First-principles data

formula  space group  system  lab value  functional  remark  result
NiAl  Pm-3m  (301) surface, unreconstructed, vicinal to Al-ended (100), second lowest-energy edge termination in PBEsol at midway chemical potentials, whose least coordinated atom is Al with 6 neighbours, with 0.5 more Al atoms per period than the crystal and its terraces would have  NiAl (CsCl structure (B2), Pm-3m): work function 4.81 eV ((110) face, photoemission low-energy cutoff)  LDA on rescaled PBEsol geometries  not checked against measurements  WF 4.33 eV
Al3Ti  I4/mmm, No. 139  (101) facet, outer planes as cut: Al/Al/Ti/Al at depths of 0.0/0.9/1.8/2.6 Å, axes: 3.8 × 3.8 × 8.6 Å  -  optB88-vdW//rev-vdW-DF2  not checked against measurements  WF 4.15 eV
Ir  Fm-3m, No. 225  (301) facet, vicinal to (100), no surface reconstruction  Ir (phase not stated): work function 5.4 eV (zero-temperature intercept of linear fit in T)  LDA on rescaled PBEsol geometries  not checked against measurements  WF 5.49 eV
PtSi  Pnma, No. 62  (001) facet, outer planes as cut: Pt/Pt/Si/Si at depths of 0.0/0.7/1.3/2.3 Å, axes: 5.7 × 3.6 × 6.0 Å  PtSi (Pnma): work function 5.4 eV (approximate mid-value of reported values)  optB88-vdW//rev-vdW-DF2  not checked against measurements  WF 5.21 eV
CoSi2  -  (132) facet, unreconstructed fluorite lattice, miscut from (111), terraces capped by a whole Si-Co-Si triple layer, third most favourable edge in PBEsol with chemical potentials halfway between their limits, 4-coordinate Co as the most undercoordinated atom, 1 Si atom missing per repeat compared with the bulk and terraces  -  RPBE on rescaled PBEsol geometries  not checked against measurements  WF 4.43 eV
Ni2Al3  P-3m1, No. 164  (10-12) facet, outer planes as cut: AlNi/Al/AlNi/AlNi at depths of 0.0/0.7/1.5/2.0 Å, axes: 4.0 × 4.0 × 4.9 Å  -  r²SCAN+rVV10//rev-vdW-DF2  not checked against measurements  WF 3.64 eV
TiN  Fm-3m, No. 225  (112) facet, unreconstructed, vicinal to N-terminated (111), most stable step-edge termination (PBEsol, mid-range chemical potentials), lowest-coordinated atom 3-fold N, deficit of 0.33 N atoms per period relative to bulk plus terraces  TiN (Fm-3m): work function 3.74 eV (approximate value)  LDA on rescaled PBEsol geometries  not checked against measurements  WF 5.61 eV
VAl3  I4/mmm, No. 139  (211) facet, outer planes as cut: Al/Al/Al/V at depths of 0.0/0.4/0.8/1.2 Å, axes: 3.8 × 3.8 × 8.3 Å  -  rev-vdW-DF2  not checked against measurements  WF 4.37 eV
Mo(110) with a 1 ML pseudomorphic Pd cap  -  -  -  RPBE  the added element's arrangement is assumed  WF 4.27 eV
bare tetragonal W2N(001), of the β-Mo2N type  -  -  -  RPBE on r²SCAN+rVV10 geometries  the surface is metastable, as it has a lower form  WF 3.70 eV
TiSi  Pnma, No. 62  (210) facet, outer planes as cut: Si2/Ti2/Ti2/Si2 at depths of 0.0/0.1/0.6/0.8 Å, axes: 6.5 × 3.6 × 5.0 Å  -  r²SCAN+rVV10//rev-vdW-DF2  not checked against measurements  WF 4.50 eV
Cu  Fm-3m  cleavage through a sheet of W on Cu sites in the (111) plane, 4.52 W per nm² or 1 per 4 primitive cells of the plane, neutral cell, cut between atomic planes 2.06 Å apart, with W on the relaxed surface after cleaving  -  DFT (r2SCAN)  -  WF (of the face with W) 4.86 eV
RhSi  Pnma, No. 62  (111) facet, outer planes as cut: Rh/Si2/Rh/Si at depths of 0.0/0.1/0.3/0.4 Å, axes: 5.6 × 3.1 × 6.4 Å  -  optB88-vdW//rev-vdW-DF2  not checked against measurements  WF 5.00 eV
bare Ni(111)  -  -  -  r²SCAN+rVV10  -  WF 4.99 eV
Ta(110) surface alloy with 25 at.% Pb in the outermost layer  -  -  -  DFT-PBEsol  the added element's arrangement is assumed  WF 4.28 eV
VSi2  P6222, No. 180  (10-11) facet, outer planes as cut: VSi/V/VSi/Si at depths of 0.0/0.6/1.1/1.7 Å  VSi2 (P6422): work function 4.63 eV (photoemission in ultrahigh vacuum)  RPBE//rev-vdW-DF2  not checked against measurements  WF 3.91 eV
NbAl3  I4/mmm  (101) surface, outer planes as cut: Al/Al/Al/Nb at depths of 0.0/0.9/1.8/2.6 Å, axes: 3.8 × 3.8 × 8.6 Å  -  r²SCAN+rVV10//rev-vdW-DF2  not checked against measurements  WF 4.75 eV
Co  P63/mmc, No. 194  cleavage along a (0001) plane decorated with H interstitials, 1 H per 2 primitive in-plane unit cells (planar density 9.56 × 10¹⁴ cm⁻²), electrically neutral cell, cleaved between layers initially 1.98 Å apart, H on the relaxed fracture surface  -  DFT-PBEsol  -  WF (of the face with H) 5.03 eV
WSi2  -  (4 3 -3) surface, C11b structure, unreconstructed, vicinal to (110)  -  DFT-PBEsol  not checked against measurements  WF 4.34 eV
CuAl2  I4/mcm, No. 140  (110) facet, outer planes as cut: Al2/Al/Cu2/Al at depths of 0.0/1.4/2.1/2.9 Å, axes: 6.0 × 6.0 × 4.9 Å  -  RPBE//rev-vdW-DF2  not checked against measurements  WF 4.28 eV
NbSi2  P6422, No. 181  (10-10) facet, outer planes as cut: Nb/Si2/Si/Nb2 at depths of 0.0/0.7/1.3/2.1 Å  NbSi2 (P6222): work function 4.34 eV  rev-vdW-DF2  not checked against measurements  WF 3.87 eV
IrSi  Pnma  (102) surface, outer planes as cut: Si/Ir/Si/Si at depths of 0.0/0.3/0.4/0.7 Å, axes: 5.6 × 3.3 × 6.3 Å  IrSi (Pnma): work function 5.08 eV (photoemission in UHV)  RPBE//rev-vdW-DF2  not checked against measurements  WF 4.66 eV
Mo3Al  Pm-3n, No. 223  (210) facet, outer planes as cut: Mo/AlMo4/Mo/Al at depths of 0.0/0.6/1.1/1.7 Å  -  RPBE//rev-vdW-DF2  not checked against measurements  WF 4.23 eV
Ru(0001) surface alloy with 25 at.% Ti in the outermost layer  -  -  -  RPBE  the added element's arrangement is assumed  WF 4.56 eV
ZrAl3  I4/mmm, No. 139  (101) facet, outer planes as cut: Al/Al/Zr/Al at depths of 0.0/0.5/1.0/1.5 Å, axes: 4.0 × 4.0 × 17.3 Å  ZrAl3 (phase not stated): work function 3.31 eV (1400 K, approximate)  optB88-vdW//rev-vdW-DF2  not checked against measurements  WF 4.25 eV
TaSi2  P6422, No. 181  (10-12) facet, outer planes as cut: Ta/Ta/Si/Si at depths of 0.0/0.4/0.5/0.8 Å  TaSi2 (P6222): work function 4.71 eV (298 K)  r²SCAN+rVV10//rev-vdW-DF2  not checked against measurements; the surface reconstructs far from this termination  WF 4.19 eV
Rh(111) with a 1 ML pseudomorphic Ir cap  -  -  -  r²SCAN+rVV10  the program warned about an electronic state; the slab's magnetism may be an artefact; the added element's arrangement is assumed  WF 5.64 eV
Rh2Si  Pnma, No. 62  (101) facet, outer planes as cut: Rh/Rh/Si/Rh at depths of 0.0/0.8/1.2/1.4 Å, axes: 5.5 × 3.9 × 7.4 Å  -  RPBE//rev-vdW-DF2  not checked against measurements  WF 4.36 eV
HfSi  Pnma, No. 62  (201) facet, outer planes as cut: Hf/Hf/HfSi/Si at depths of 0.0/0.1/0.7/1.4 Å, axes: 6.9 × 3.8 × 5.2 Å  -  RPBE//rev-vdW-DF2  not checked against measurements  WF 3.31 eV
RuAl  Pm-3m  (430) surface, unreconstructed, vicinal to (110), lowest-energy edge termination in PBEsol at midway chemical potentials, whose least coordinated atom is Al with 8 neighbours, with 0.5 more Al atoms per period than the crystal and its terraces would have  -  LDA on rescaled PBEsol geometries  not checked against measurements  WF 4.80 eV
two layers of pseudomorphic Ta on W(110)  -  -  -  RPBE  the added element's arrangement is assumed  WF 4.82 eV
CuAl  C2/m  (001) surface, outer planes as cut: Al/Al/Al/Cu at depths of 0.0/0.2/0.4/1.7 Å, axes: 12.1 × 4.1 × 6.9 Å  -  optB88-vdW//rev-vdW-DF2  not checked against measurements  WF 4.57 eV